Formula  Space group  System  observed  Functional  Remark  Result
Mg2SnSiN4  I-4, No. 82  -  -  MACE-MPA-0 (machine-learned potential)  without LO-TO splitting  highest Γ-point phonon frequency 700 cm^-1
ordered Cd0.5Zn0.5O  R3m, No. 160  point defect As_O (next to 3 Cd and 1 Zn), 1/14 substitution  -  GGA-PBE  -  length of lattice vector a 3.445 Å; cell length c 17.73 Å; doped-site bond distance d_avg, averaged over the 4 nearest neighbours 2.503 Å; ΔV/V (per-atom volumes) 4.009 %
Hf2ZrTiO8  C222  -  -  GGA-PBEsol  -  ΔH_mix relative to HfTiO4 (I-4m2) and HfZrO4 (I-4m2) 4.342 meV per atom
orthorhombic Sb2Se3  Pnma, No. 62  two-dimensional (2D) nanosheet, 1 ML  Sb2Se3 (orthorhombic, Pbnm setting, Pnma): ionisation energy 5.13 eV ((100) face, XPS valence band edge and secondary electron cut-off)  rVV10  -  ionization potential (IP) 5.41 eV
gallium aluminum phosphide (GaAl2P3)  Imm2, No. 44  (010) facet, 17.4-Å-thick slab  -  GGA-PBEsol  -  specific surface energy 1.03 J m-2
ordered Na0.5Li0.5S (010)  C2/m, No. 12  6.9-Å-thick slab  -  LDA  -  calculated band gap 0.75 eV
cesium sodium aluminum hydride (Cs2NaAlH6)  Fm-3m, No. 225  -  -  GGA-PBEsol  -  mean electronic dielectric constant ε∞ 3.895; direction-averaged n(0) 1.974; extraordinary minus ordinary refractive index 0.000
HfSnZr2O8  -  sheet  -  r²SCAN  -  electron affinity 4.96 eV
Hf2Mo2CN (100)  Cmmm, No. 65  13.9-Å-thick slab  -  GGA-PBEsol  -  calculated band gap 0.00 eV
Zr2Si2SeS  P4mm, No. 99  -  -  GGA-PBEsol  doubtful  VRH shear modulus G 76.14 GPa; VRH Young's modulus 186.6 GPa; elastic constant C11 244.2 GPa; elastic constant C12 77.93 GPa; elastic constant C13 84.51 GPa; elastic constant C33 111.8 GPa
lithium zinc silicide (Li2ZnSi3)  P3m1, No. 156  (11-20) facet, 8.1-Å-thick slab  -  GGA-PBEsol  -  electronic DOS in a window of about ±0.2 eV centered on the Fermi energy 0.277 states/eV per atom
Au2ZnSiO4  P-3m1, No. 164  point defect P_O (3-fold site), 1/16 substitution  -  GGA-PBE  -  length of lattice vector a 2.951 Å; cell length c 13.56 Å; doped-site bond distance d_avg, averaged over the 3 nearest neighbours 2.251 Å; ΔV/V (per-atom volumes) -11.57 %